DFT results

Formula  Symmetry  System  Functional  Result  measured
ordered NbAs0.5P0.5  Imm2  -  SevenNet-0 (machine-learned potential)  modulus of rigidity (Hill average) 57.35 GPa; Young's modulus E in the Hill approximation 153.4 GPa  -
AgCu3Ni2Sn2  R3m  -  PET-OMat-S (machine-learned potential)  modulus of rigidity (Hill average) 18.30 GPa; Young's modulus E in the Hill approximation 52.24 GPa; elastic stiffness constant C11 175.1 GPa; elastic stiffness constant C12 103.8 GPa; elastic stiffness constant C13 84.34 GPa; elastic stiffness constant C33 185.2 GPa  -
HfN5TaTi3  R3m  -  SevenNet-l3i5 (machine-learned potential)  modulus of rigidity (Hill average) 106.5 GPa; Young's modulus E in the Hill approximation 282.0 GPa; elastic stiffness constant C11 398.1 GPa; elastic stiffness constant C12 186.7 GPa; elastic stiffness constant C13 215.6 GPa; elastic stiffness constant C33 383.0 GPa  -
Al3PAs2  I-4m2  -  PET-OMat-S (machine-learned potential)  modulus of rigidity (Hill average) 41.59 GPa; Young's modulus E in the Hill approximation 104.6 GPa; elastic stiffness constant C11 135.4 GPa; elastic stiffness constant C12 27.74 GPa; elastic stiffness constant C13 52.83 GPa; elastic stiffness constant C33 109.7 GPa  -
AlIn2N3  I-4m2  -  MACE-MPA-0 (machine-learned potential)  modulus of rigidity (Hill average) 60.96 GPa; Young's modulus E in the Hill approximation 159.2 GPa; elastic stiffness constant C11 233.1 GPa; elastic stiffness constant C12 53.78 GPa; elastic stiffness constant C13 115.9 GPa; elastic stiffness constant C33 196.8 GPa  -
rock-salt indium(III) nitride  Fm-3m  -  DFT (LDA)  modulus of rigidity (Hill average) 109.3 GPa; Young's modulus E in the Hill approximation 273.0 GPa; elastic stiffness constant C11 300.0 GPa; elastic stiffness constant C12 121.8 GPa; elastic stiffness constant C44 125.3 GPa  -
B3InN4  P-43m  -  PET-OMat-S (machine-learned potential)  modulus of rigidity (Hill average) 119.8 GPa; Young's modulus E in the Hill approximation 310.5 GPa; elastic stiffness constant C11 410.1 GPa; elastic stiffness constant C12 176.0 GPa; elastic stiffness constant C44 121.6 GPa; ν_VRH 0.296  -
beta-MgCl2  P-3m1  -  PBE+rVV10L  modulus of rigidity (Hill average) 10.43 GPa; Young's modulus E in the Hill approximation 26.00 GPa; elastic stiffness constant C11 68.31 GPa; elastic stiffness constant C12 17.76 GPa; elastic stiffness constant C13 4.21 GPa  -
NbW2Si6  C222  -  MACE-MPA-0 (machine-learned potential)  modulus of rigidity (Hill average) 172.4 GPa; Young's modulus E in the Hill approximation 430.4 GPa  -
Mg6S2Se3Te  P3m1  -  PET-MAD-S 1.6 (machine-learned potential)  modulus of rigidity (Hill average) 17.51 GPa; Young's modulus E in the Hill approximation 46.80 GPa; elastic stiffness constant C11 73.48 GPa; elastic stiffness constant C12 37.60 GPa; elastic stiffness constant C13 33.38 GPa; elastic stiffness constant C33 74.41 GPa  -
cubic cesium germanium triiodide  Pm-3m  -  PET-OMAD-S (machine-learned potential)  modulus of rigidity (Hill average) 12.49 GPa; Young's modulus E in the Hill approximation 30.71 GPa; elastic stiffness constant C11 48.37 GPa; elastic stiffness constant C12 4.13 GPa; elastic stiffness constant C44 8.36 GPa  -
MgPb2SeTe2  P-3m1  cell parameters taken from Pb2CdSeTe2  PET-OMat-S (machine-learned potential)  modulus of rigidity (Hill average) 19.93 GPa; Young's modulus E in the Hill approximation 51.19 GPa; elastic stiffness constant C11 63.03 GPa; elastic stiffness constant C12 25.94 GPa; elastic stiffness constant C13 29.71 GPa; elastic stiffness constant C33 58.69 GPa  -
iron (Fe)  Fm-3m  -  MACE-MPA-0 (machine-learned potential)  modulus of rigidity (Hill average) 75.62 GPa; Young's modulus E in the Hill approximation 162.4 GPa; elastic stiffness constant C11 113.9 GPa; elastic stiffness constant C12 38.37 GPa; elastic stiffness constant C44 120.0 GPa; ν_VRH 0.074  Fe (Im-3m): shear modulus = 81.4 GPa (polycrystal, 293 K, soft), Young's modulus = 211.4 GPa (293 K, soft iron); Fe (bcc, Im-3m): Poisson's ratio = 0.293
Au6CdSe6Zr  R3  -  PET-MAD-S 1.6 (machine-learned potential)  modulus of rigidity (Hill average) 15.01 GPa; Young's modulus E in the Hill approximation 38.72 GPa; elastic stiffness constant C11 44.74 GPa; elastic stiffness constant C12 24.19 GPa; elastic stiffness constant C13 18.66 GPa; elastic stiffness constant C33 65.69 GPa  -
N3Ti2Zr  Cmcm  -  PET-OMat-S (machine-learned potential)  modulus of rigidity (Hill average) 134.7 GPa; Young's modulus E in the Hill approximation 342.6 GPa; maximum zone-centre phonon frequency ω_max of the modelled cell 580.7 cm^-1; relative energy vs. I4/mmm ordering 3.345 meV atom⁻¹; ν_VRH 0.272; speed of sound (longitudinal, polycrystalline) 8.471 km/s  -
cubic BZO  -  starting from the Amm2 structure  rigid-ion Morse (force field)  modulus of rigidity (Hill average) 104.3 GPa; Young's modulus E in the Hill approximation 262.3 GPa; elastic stiffness constant C11 375.9 GPa; elastic stiffness constant C12 82.81 GPa; elastic stiffness constant C44 82.80 GPa; relative energy E_rel (reference: Pm-3m structure) 0.00 meV atom⁻¹  shear modulus = 97.2 GPa (polycrystal, 96% dense, 298 K), Young's modulus = 243 GPa
ordered Hf0.25Ti0.75Si2  Amm2  -  PET-OMat-S (machine-learned potential)  modulus of rigidity (Hill average) 88.49 GPa; Young's modulus E in the Hill approximation 215.9 GPa  -
CuFe2Ni  P3m1  -  EAM (force field)  modulus of rigidity (Hill average) 39.57 GPa; Young's modulus E in the Hill approximation 107.8 GPa; elastic stiffness constant C11 200.1 GPa; elastic stiffness constant C12 139.1 GPa; elastic stiffness constant C13 63.49 GPa; elastic stiffness constant C33 241.1 GPa  -
ScInN2  R-3m  -  PET-MAD-S 1.6 (machine-learned potential)  modulus of rigidity (Hill average) 114.2 GPa; Young's modulus E in the Hill approximation 286.3 GPa; elastic stiffness constant C11 384.5 GPa; elastic stiffness constant C12 109.3 GPa; elastic stiffness constant C13 94.78 GPa; elastic stiffness constant C33 375.3 GPa  -
AsGa3PSb  P3m1  cell parameters taken from In3PAsSb  DFT-PBEsol  modulus of rigidity (Hill average) 25.80 GPa; Young's modulus E in the Hill approximation 53.31 GPa; elastic stiffness constant C11 53.72 GPa; elastic stiffness constant C12 4.70 GPa; elastic stiffness constant C13 -1.02 GPa; elastic stiffness constant C33 58.46 GPa  -
wurtzite boron nitride  -  -  DFT-PBE  modulus of rigidity (Hill average) 385.0 GPa; Young's modulus E in the Hill approximation 858.8 GPa; elastic stiffness constant C11 928.2 GPa; elastic stiffness constant C12 127.8 GPa; elastic stiffness constant C13 55.09 GPa  BN (cubic, F-43m): shear modulus = 405 GPa (polycrystal, 298 K, binderless sintered, grain size 2-12 um); BN (phase not stated): Young's modulus = 85.91 GPa (ceramic, 296 K, hot-pressed, parallel orientation)
CuFeNiPd  Pmm2  -  EAM (force field)  modulus of rigidity (Hill average) 41.75 GPa; Young's modulus E in the Hill approximation 114.0 GPa; ν_VRH 0.365; speed of sound (longitudinal, polycrystalline) 4.564 km/s; aggregate shear-wave velocity V_S 2.102 km/s; Debye temperature (elastic) 303.8 K  -
Ni  Fm-3m  -  EAM (force field)  modulus of rigidity (Hill average) 90.42 GPa; Young's modulus E in the Hill approximation 233.7 GPa; elastic stiffness constant C11 253.7 GPa; elastic stiffness constant C12 154.3 GPa; elastic stiffness constant C44 134.9 GPa; ν_VRH 0.292  shear modulus = 76 GPa (fcc), Young's modulus = 210 GPa (approximate), C11 = 246.5 GPa (cubic, single crystal, 298 K), C12 = 147.3 GPa (fcc), C44 = 124.7 GPa (single crystal, 293 K, adiabatic), Poisson's ratio = 0.31 (fcc, 298 K)
Ba8Sb4OH2  I4/mmm  -  MACE-MPA-0 (machine-learned potential)  modulus of rigidity (Hill average) 17.13 GPa; Young's modulus E in the Hill approximation 42.81 GPa; elastic stiffness constant C11 58.89 GPa; elastic stiffness constant C12 17.77 GPa; elastic stiffness constant C13 11.93 GPa; elastic stiffness constant C33 55.98 GPa  -
LiMgPdSn  F-43m  -  PET-OMat-S (machine-learned potential)  modulus of rigidity (Hill average) 32.55 GPa; Young's modulus E in the Hill approximation 85.02 GPa; elastic stiffness constant C11 89.33 GPa; elastic stiffness constant C12 64.96 GPa; elastic stiffness constant C44 61.26 GPa; ν_VRH 0.306  -
GeCdZn4O6  R3  -  CHGNet 0.3.0 (machine-learned potential)  modulus of rigidity (Hill average) 20.77 GPa; Young's modulus E in the Hill approximation 57.63 GPa; elastic stiffness constant C11 115.2 GPa; elastic stiffness constant C12 74.69 GPa; elastic stiffness constant C13 57.93 GPa; elastic stiffness constant C33 158.3 GPa  -
ZrSSe  P3m1  on the lattice of SnSSe  PBE+D3(BJ)  modulus of rigidity (Hill average) 21.40 GPa; Young's modulus E in the Hill approximation 52.94 GPa; elastic stiffness constant C11 111.9 GPa; elastic stiffness constant C12 20.79 GPa; elastic stiffness constant C13 9.73 GPa  -
CsCuS4Y2  Cmcm  -  PET-MAD-S 1.6 (machine-learned potential)  modulus of rigidity (Hill average) 34.41 GPa; Young's modulus E in the Hill approximation 86.05 GPa  -
BGaN2  P3m1  -  PET-OMAD-S (machine-learned potential)  modulus of rigidity (Hill average) 128.5 GPa; Young's modulus E in the Hill approximation 327.3 GPa; elastic stiffness constant C11 377.4 GPa; elastic stiffness constant C12 170.8 GPa; elastic stiffness constant C13 116.3 GPa; elastic stiffness constant C33 644.0 GPa  -
Sn5S3Te2  R-3m  -  SevenNet-l3i5 (machine-learned potential)  modulus of rigidity (Hill average) 17.34 GPa; Young's modulus E in the Hill approximation 46.60 GPa; elastic stiffness constant C11 70.30 GPa; elastic stiffness constant C12 40.38 GPa; elastic stiffness constant C13 40.41 GPa; elastic stiffness constant C33 63.89 GPa  -
4H-silicon  P6_3/mmc  -  DFT-r2SCAN  modulus of rigidity (Hill average) 68.37 GPa; Young's modulus E in the Hill approximation 166.3 GPa; elastic stiffness constant C11 197.2 GPa; elastic stiffness constant C12 56.26 GPa; elastic stiffness constant C13 37.90 GPa  Si (Fd-3m): shear modulus = 66.2 GPa, Young's modulus = 179 GPa (single crystal, 298 K, whisker)
SiC  P3m1  -  DFT-PBEsol  modulus of rigidity (Hill average) 168.0 GPa; Young's modulus E in the Hill approximation 397.9 GPa; elastic stiffness constant C11 487.8 GPa; elastic stiffness constant C12 100.2 GPa; elastic stiffness constant C13 44.80 GPa  SiC (phase not stated): Young's modulus = 410 GPa (ceramic, 293 K); SiC (α, P63mc): shear modulus = 177 GPa (ceramic, sintered)